Calculated properties

MgCd5S6 (Cm), (010)-plane biaxial strain: -1.2% by PET-MAD-S 1.6+D3(BJ) (machine-learned potential) → energy relative to the unstrained cell 1.817 meV/atom, mean in-plane stress, positive in tension -0.975 GPa
CdV4GaC2 (P-6m2) by HSE06 hybrid DFT → volume 12 Å³/atom
Mg3ZnO4 (Pm-3m) by rigid-ion Morse (force field) → volume 9 Å³/atom
MgAgIn (F-43m) by optPBE-vdW → volume 24 Å³/atom
Cr3Si-type V3Pt, uniaxial strain ε = +0.75% along [110] by r2SCAN meta-GGA → volume 14 Å³/atom [expt.: unstrained V3Pt (Pm-3n): volume 13.89 Å³/atom (diffraction)]
Mg2NbO3 (C2/m) by HSE06 hybrid DFT → formation energy -2.1 eV/atom
InGaAsBi (I2_12_12_1), cell parameters taken from InGaAsSb by r2SCAN meta-GGA → mean distance to the nearest neighbour 2.567 Å, mean distance from the Bi site to its 4 nearest neighbours 2.741 Å
BaAg2SiS4 (I222) by r2SCAN meta-GGA → electron effective mass 0.28 m_e
wurtzite SiC, (11-20)-plane biaxial strain: +0.75% by GFN1-xTB (tight binding) → energy relative to the unstrained cell 1.803 meV/atom, mean in-plane stress, positive in tension 3.388 GPa
CaPtGe (Imm2) by DFT (PBEsol) → lowest optical phonon at the zone centre (negative if imaginary) 77.42 cm⁻¹
RbYIn2I6 (R3) by r2SCAN meta-GGA → lowest optical phonon at the zone centre (negative if imaginary) 25.54 cm⁻¹, mean electronic relative permittivity 4.066, long-wavelength refractive index (mean over directions) 2.016
SrIn2Se4 (I422), cell parameters taken from CaIn2Se4 by BEEF-vdW → computed smallest direct gap 1.844 eV
KBr2 (R-3m) by r2SCAN meta-GGA → density 2.417 g/cm³, mean distance to the nearest neighbour 2.875 Å, lattice constant a 5.361 Å, lattice constant c 32.95 Å, mean distance from the Br site to its first shell of neighbours 2.713 Å
MgGa2As2O7 (R32) by r2SCAN meta-GGA → volume 14 Å³/atom
MgSc2Al (Fm-3m) by AM05 → density of states within about 0.2 eV of the Fermi level 0.645 states/eV per atom, mean Fermi velocity 3.284 10⁵ m/s
SrWO4 (Cmc2_1) by r2SCAN meta-GGA → computed smallest direct gap 2.716 eV
Cu2InAlO4 (P2/m) by r2SCAN meta-GGA → electron effective mass 0.57 m_e
FeNi5 (P4/mmm) by DFT (PBEsol) → transverse speed of sound in a polycrystal 3.393 km/s, elastic Debye temperature 514.8 K
perovskite LaYO3, (001)-plane biaxial strain: +1.2% by DFT (PBEsol) → static dielectric constant 38 [expt.: LaYO3 (Pnma): static permittivity 29 (film, La2O3 and Y2O3 combined 1:1)]
NiPd3Ag (C2/c) by DFT (PBEsol) (remark: doubtful: it relaxed to a cell whose proportions differ from the given one's by over 8%) → magnetic moment 0.3 μB/atom
Tl2SiSe3 (P-1) by DFT (PBEsol) → volume 28 Å³/atom
PtSnTe3S (P3m1), uniaxial strain ε = -1% along [11-20] by r²SCAN+D3(BJ) → lattice constant a 4.006 Å, lattice constant c 11.40 Å, density 7.690 g/cm³, mean distance to the nearest neighbour 2.721 Å, shortest distance from S to its first shell of neighbours 2.694 Å, longest distance from S to its first shell of neighbours 2.708 Å
Ti3Mo (Immm) by DFT (PBEsol) → density of states within about 0.2 eV of the Fermi level 1.351 states/eV per atom, mean Fermi velocity 2.747 10⁵ m/s, shear modulus (Hill average) 52.46 GPa, Young's modulus (Hill average) 139.7 GPa, Poisson's ratio (Hill average) 0.331, longitudinal speed of sound in a polycrystal 5.795 km/s
Ca6AgAuSn4 (I4/mmm) by HSE06 hybrid DFT (remark: without LO-TO splitting) → highest zone-center phonon 207 cm-1
FeNi4 (I4/m) by r2SCAN meta-GGA → density of states within about 0.2 eV of the Fermi level 1.016 states/eV per atom, spin polarisation near the Fermi level -71.97 %, shear modulus (Hill average) 95.04 GPa, Young's modulus (Hill average) 247.8 GPa, largest spin moment on one atom 3.117 μB, Poisson's ratio (Hill average) 0.304
In3PAsSb (Cm) by DFT (PBEsol) → volume 29 Å³/atom
Al3NAs2 (I-4m2), at 8 GPa by LAK → volume 17 Å³/atom
LaLi4In (Cmmm) by r²SCAN+SOC → density of states within about 0.2 eV of the Fermi level 0.553 states/eV per atom
CuPt4 (Fmmm) by DFT-LDA → density of states within about 0.4 eV of the Fermi level 1.290 states/eV per atom
W2Mo2SiGe7 (I4mm) by PET-OMat-S (machine-learned potential) → formation energy -0.1 eV/atom
YZrSb2 (R-3m) by TM → density of states within about 0.2 eV of the Fermi level 0.521 states/eV per atom, mean Fermi velocity 4.938 10⁵ m/s
HfTiO4 (C2/m) by r²SCAN+D3(BJ)-ATM → computed smallest direct gap 3.413 eV